When Zr_{Au} in Nb₃Au in Pm3̄n, No. 223 (with 6.25% zirconium) is calculated with DFT (r2SCAN), the lattice constant a is 5.225 Å, the mean distance from the doped site to its 12 nearest neighbours is 2.954 Å and the change in volume per atom is 0.520 %.
When Ni_{Zn} in stannite Cu₂ZnSiTe₄ (1 out of 4) is calculated with DFT (r2SCAN), the lattice constant a is 5.963 Å, the lattice constant c is 11.82 Å, the mean distance from the doped site to its 4 nearest neighbours is 2.537 Å and the change in volume per atom is -1.201 %.
When BaCu₃O₄ in Cmmm, No. 65 is calculated with DFT (PBEsol), the lattice constant a is 5.469 Å, the lattice constant b is 10.94 Å and the lattice constant c is 3.933 Å. As measured, BaCu3O4 (Cmmm) has a = 5.5, b = 10.98 Å (X-ray diffraction, on the paper's own axes).
We ran r2SCAN+D3(BJ) on Nb₂W₂S₇Te in P1, No. 1 and found that its lattice constant a is 3.235 Å, its lattice constant b is 5.727 Å and its lattice constant c is 13.08 Å.
We ran DFT (r2SCAN) on Hf_{V} in AlB2-type vanadium diboride in P6/mmm, No. 191 (1 out of 8) and found that its lattice constant a is 3.006 Å, its lattice constant c is 3.085 Å, its mean distance from the doped site to its 12 nearest neighbours is 2.365 Å and its change in volume per atom is 3.821 %.
We ran DFT (PBEsol) on FePt2 in I4/mmm and found that its lattice constant a is 2.722 Å, its lattice constant c is 11.30 Å, its density is 17.69 g/cm³, its mean distance to the nearest neighbour is 2.621 Å and its shortest distance between two atoms is 2.621 Å.
We ran DFT (PBEsol) on a vanadium dopant on a Ti site in CaTiF₆ (calcium hexafluorotitanate) in R3̄, No. 148 (1 out of 4) and found that its lattice constant a is 5.777 Å, its lattice constant c is 14.25 Å, its mean distance from the doped site to its 6 nearest neighbours is 1.848 Å and its change in volume per atom is -0.256 %.
When Si2CGe in Fmm2 is calculated with DFT (r2SCAN), the lattice constant a is 3.495 Å, the lattice constant b is 8.844 Å, the lattice constant c is 8.465 Å, the density is 3.575 g/cm³, the mean distance to the nearest neighbour is 1.958 Å and the shortest distance between two atoms is 1.924 Å.